First-principles data

| compound | symmetry | case | theory | remark | result | measured |
|---|---|---|---|---|---|---|
| Hf2Nb2Al3 | P6/mmm | - | HSE06 hybrid DFT | - | volume 17.9 Å³ per atom | - |
| D019 Fe3Ga | P63/mmc | -0.8% biaxial strain in the (10-10) plane | r2SCAN meta-GGA | without LO-TO splitting | top optical phonon 312 cm⁻¹ | - |
| Rh2Ge | P-62m | - | OFR2 | - | density of states within about 0.2 eV of the Fermi level 0.867 states/eV per atom | - |
| SrCa2PbTeSe3 | Pm | - | DD-r²SCANH | - | computed smallest direct gap 3.377 eV | - |
| InGa6As5Sb2 | Imm2 | at 4.5 GPa | HSE06 hybrid DFT | - | computed band gap 0.94 eV | - |
| 2H-TaSe2 | P6_3/mmc | +1.12% [1-100]/[0001] shear strain | rVV10 | - | lowest optical phonon at the zone centre (negative if imaginary) 15.85 cm⁻¹ | - |
| VWS4 | Amm2 | in the unit cell of NbWS4 | HSE06+D3(BJ) | doubtful | lowest optical phonon at the zone centre (negative if imaginary) 40.41 cm⁻¹ | - |
| Sr6AsN | C2/m | -3% uniaxial deformation along [100] | HSE06 hybrid DFT | without LO-TO splitting | top optical phonon 280 cm⁻¹ | - |
| D022 VAl3 | I4/mmm | +1.6% uniaxial strain along [100], other dimensions held | DFT (PBEsol) | - | density of states within about 0.2 eV of the Fermi level 0.257 states/eV per atom; mean Fermi velocity 1.974 10⁵ m/s; energy relative to the unstrained cell 2.687 meV/atom; uniaxial stress, positive in tension 3.666 GPa | - |
| Sb2Ti4O11 | C2/m | - | DFT (PBEsol) | - | highest zone-centre vibration of the computed cell 907.4 cm⁻¹ | - |
| ordered In0.5Al1.5NAs | P3m1 | - | PET-MAD-S 1.6 (machine-learned potential) | without LO-TO splitting | top optical phonon 743 cm⁻¹ | - |
| GaPSSe3 | P1 | in the unit cell of AlPSSe3 | HSE06 hybrid DFT | - | computed smallest direct gap 2.977 eV | - |
| Li2SiF6 | P-31m | - | DFT (PBEsol) | without LO-TO splitting | top optical phonon 687 cm⁻¹ | - |
| KLiO | P4/nmm | - | DFT-LDA | - | computed band gap 3.20 eV | - |
| ZnInAlS4 | I-4 | (100) plane strained biaxially by +3% | PET-OMat-S (machine-learned potential) | - | energy relative to the unstrained cell 7.260 meV/atom; mean in-plane stress, positive in tension 1.621 GPa | - |
| Ta8In | I4/mmm | - | r2SCAN meta-GGA | - | density of states within about 0.2 eV of the Fermi level 0.918 states/eV per atom | - |
| HfZr2WN4 | P2/m | - | HSE06 hybrid DFT | - | volume 11.3 Å³ per atom | - |
| NbCrCo | Imma | at 3 GPa | DFT (PBEsol) | without LO-TO splitting | top optical phonon 346 cm⁻¹ | - |
| MgTiRhAl | F-43m | - | HSE06 hybrid DFT | - | mean electron mass 1.17 electron masses | - |
| Ga2SeSTe | Cc | - | r2SCAN meta-GGA | - | volume 27.6 Å³ per atom | - |
| V2Ni2PtPd | Pmm2 | - | CHGNet 0.3.0 (machine-learned potential) | - | volume 13.1 Å³ per atom | - |
| PbZn2Te3 | Imm2 | - | GLLB-SC | - | hole mass (harmonic mean over directions) 0.395 m_e | - |
| chalcostibite CuSbS2 | - | +3.6% strain along the [100] axis, no transverse cell relaxation | PET-OMat-S (machine-learned potential) | without LO-TO splitting | top optical phonon 316 cm⁻¹ | CuSbS2 (chalcostibite, Pnma): highest zone-centre phonon 335 cm⁻¹ (film, Raman) |
| rock-salt GaTe | Fm-3m | -3% strain along the [111] axis, no transverse cell relaxation | HISS+SOC | - | density of states within about 0.2 eV of the Fermi level 0.363 states/eV per atom; mean Fermi velocity 12.13 10⁵ m/s; energy relative to the unstrained cell 3.128 meV/atom; uniaxial stress, positive in tension -1.499 GPa | - |
| ordered In0.4Ga0.4Al0.2P | Imm2 | - | DFT (PBEsol) | - | volume 22.1 Å³ per atom | - |
| FeCo2Zn | Fm-3m | - | r2SCAN meta-GGA | - | density 8.718 g/cm³; mean distance to the nearest neighbour 2.455 Å; lattice constant a 5.669 Å; mean distance from the Fe site to its 8 nearest neighbours 2.455 Å | - |
| SrLiSb | P-6m2 | in the unit cell of SrLiBi | r2SCAN meta-GGA | - | computed band gap 0.71 eV | - |
| CdZrO3 | Pnma | - | SevenNet-0 (machine-learned potential) | without LO-TO splitting | top optical phonon 715 cm⁻¹ | - |
| In2SnS | I-42d | +2.25% strain along the [110] axis, no transverse cell relaxation | mBEEF | - | energy relative to the unstrained cell 3.376 meV/atom; uniaxial stress, positive in tension 1.440 GPa | - |
| BaAg2SnS4 | I222 | -2.4% uniaxial strain along [010] | B1WC | - | computed smallest direct gap 2.163 eV | - |
| NiAgIn | F-43m | - | PET-OMat-S (machine-learned potential) | - | bulk modulus 82 GPa | - |
| ordered CdGe0.5Si0.5As2 | I-4 | external pressure of 3 GPa | LDA+SOC | - | computed smallest direct gap 0.156 eV | - |